First-principles data

Q: What does r²SCAN give for Ba2Ti13O22 in Cmce, #64?
A: The lattice constant a is 11.64 Å, the lattice constant b is 9.983 Å and the lattice constant c is 14.08 Å.
Experiment gives it a = 11.671, b = 10.061, c = 14.12 Å (diffraction, on the paper's own axes).

Task: estimate the r²SCAN result for Li2NiIn in F-43m, #216.
Answer: lattice constant a 6.156 Å

Task: estimate the r²SCAN result for Hg substituting for Ga in LaRh3Ga2 in P6/mmm (16.7% Hg).
Answer: lattice constant a 5.662 Å, lattice constant c 3.873 Å, mean distance from the doped site to its 6 nearest neighbours 2.687 Å and change in volume per atom 2.508 %

Q: What does r²SCAN give for BaAgAl2 in C2/m, #12?
A: The lattice constant a is 7.758 Å, the lattice constant b is 4.480 Å, the lattice constant c is 6.747 Å, the density is 4.588 g/cm³, the mean distance to the nearest neighbour is 2.892 Å and the mean distance from Ag to its 6 nearest neighbours is 2.653 Å.

Task: estimate the r²SCAN result for W substituting for Ti (site 1 of 3) in TaTi5C4Si2 in P-3m1 (1 in 20).
Answer: lattice constant a 3.079 Å, lattice constant c 17.71 Å, mean distance from the doped site to its 3 nearest neighbours 2.098 Å and change in volume per atom -0.355 %

Q: What does r²SCAN give for O on the B site in Pd5Cu5B2 in F-43m, #216 (substituted fraction x = 1/4)?
A: The lattice constant a is 10.55 Å, the mean distance from the doped site to its 6 nearest neighbours is 2.273 Å and the change in volume per atom is 1.046 %.

Q: What does GGA-PBEsol give for W on the Sc site in ScS in P6_3/mmc, #194 (substituted fraction x = 1/18)?
A: The lattice constant a is 3.501 Å, the lattice constant c is 6.425 Å, the mean distance from the doped site to its 6 nearest neighbours is 2.520 Å and the change in volume per atom is -1.784 %.

Q: What does r²SCAN give for ZrNiAuAl in P-6m2, #187?
A: The lattice constant a is 4.253 Å and the lattice constant c is 8.392 Å.

Q: What does r²SCAN give for Ti on the Nb site (3-fold site) in NbN in P-62m, #189 (substituted fraction x = 1/18)?
A: The lattice constant a is 5.212 Å, the lattice constant c is 2.910 Å, the mean distance from the doped site to its 3 nearest neighbours is 1.998 Å and the change in volume per atom is -0.439 %.

Q: What does GGA-PBEsol give for Ge6SSeTe4 in Pm, #6?
A: The lattice constant a is 7.313 Å, the lattice constant b is 4.065 Å and the lattice constant c is 10.01 Å.

Q: What does r²SCAN give for Sc2ZrAlSi in P4/mmm, #123?
A: The lattice constant a is 4.912 Å, the lattice constant c is 4.977 Å, the density is 3.266 g/cm³, the mean distance to the nearest neighbour is 2.666 Å and the mean distance from Si to its 6 nearest neighbours is 2.467 Å.

Task: estimate the r2SCAN+D3(BJ) result for As on the Se site (site 3 of 8) in Hf2ZrSnSe8 in P3m1, #156 (substituted fraction x = 1/24).
Answer: lattice constant a 3.780 Å, lattice constant c 24.49 Å, mean distance from the doped site to its 3 nearest neighbours 2.647 Å and change in volume per atom -1.301 %

Q: What does r²SCAN give for Cu on the Ga site in Sc3NiGa2Al3 in P31m, #157 (substituted fraction x = 1/6)?
A: The lattice constant a is 6.616 Å, the lattice constant c is 4.010 Å, the mean distance from the doped site to its 9 nearest neighbours is 2.715 Å and the change in volume per atom is -0.646 %.

Q: What does HSE give for VMoF6 in R-3, #148?
A: The lattice constant a is 5.317 Å and the lattice constant c is 13.78 Å.

Q: What does r²SCAN give for W on the Nb site in Nb3In in Pm-3n, #223 (substituted fraction x = 1/24)?
A: The lattice constant a is 5.297 Å, the mean distance from the doped site to its 14 nearest neighbours is 3.054 Å and the change in volume per atom is -0.537 %.

Task: estimate the r²SCAN result for Si on the Ag site in L1₂-ordered Pt3Ag (substituted fraction x = 1/8).
Answer: lattice constant a 3.956 Å, mean distance from the doped site to its 12 nearest neighbours 2.740 Å and change in volume per atom -0.862 %

Task: estimate the r²SCAN result for Bi on the As site in famatinite-type Cu3AsSe4 (substituted fraction x = 1/4).
Answer: lattice constant a 5.597 Å, lattice constant c 11.19 Å, mean distance from the doped site to its 4 nearest neighbours 2.718 Å and change in volume per atom 2.324 %

Q: What does r²SCAN give for Pd on the Ag site (next to 5 Ag and 7 Al) in Ag4Al5 in C2/m, #12 (substituted fraction x = 1/12)?
A: The lattice constant a is 9.143 Å, the lattice constant b is 3.069 Å, the lattice constant c is 11.20 Å, the mean distance from the doped site to its 12 nearest neighbours is 2.813 Å and the change in volume per atom is -1.127 %.

Q: What does r²SCAN give for In2GaP2As in Cm?
A: The lattice constant a is 17.97 Å, the lattice constant b is 4.111 Å and the lattice constant c is 8.235 Å.

Task: estimate the r²SCAN result for As on the Ge site (site 8 of 8) in Sn3Ge8Si in Cm, #8 (substituted fraction x = 1/24).
Answer: lattice constant a 15.46 Å, lattice constant b 4.165 Å, lattice constant c 9.898 Å, mean distance from the doped site to its 4 nearest neighbours 2.616 Å and change in volume per atom 0.470 %

Task: estimate the HSE result for NaCuS in P6_3/mmc, #194.
Answer: lattice constant a 3.940 Å and lattice constant c 8.052 Å

Q: What does r²SCAN give for Ru on the Be site in zinc-blende BeS (substituted fraction x = 1/27)?
A: The lattice constant a is 4.891 Å, the mean distance from the doped site to its 4 nearest neighbours is 2.289 Å and the change in volume per atom is 1.363 %.

Q: What does GGA-PBEsol give for Nb2Mo6CN7 in P3m1, #156?
A: The lattice constant a is 2.864 Å and the lattice constant c is 22.66 Å.

Q: What does r²SCAN give for Ge substituting for Sn in AgGaSn2 in P4/mmm (25% Ge)?
A: The lattice constant a is 3.190 Å, the lattice constant c is 8.387 Å, the mean distance from the doped site to its 12 nearest neighbours is 3.075 Å and the change in volume per atom is -4.646 %.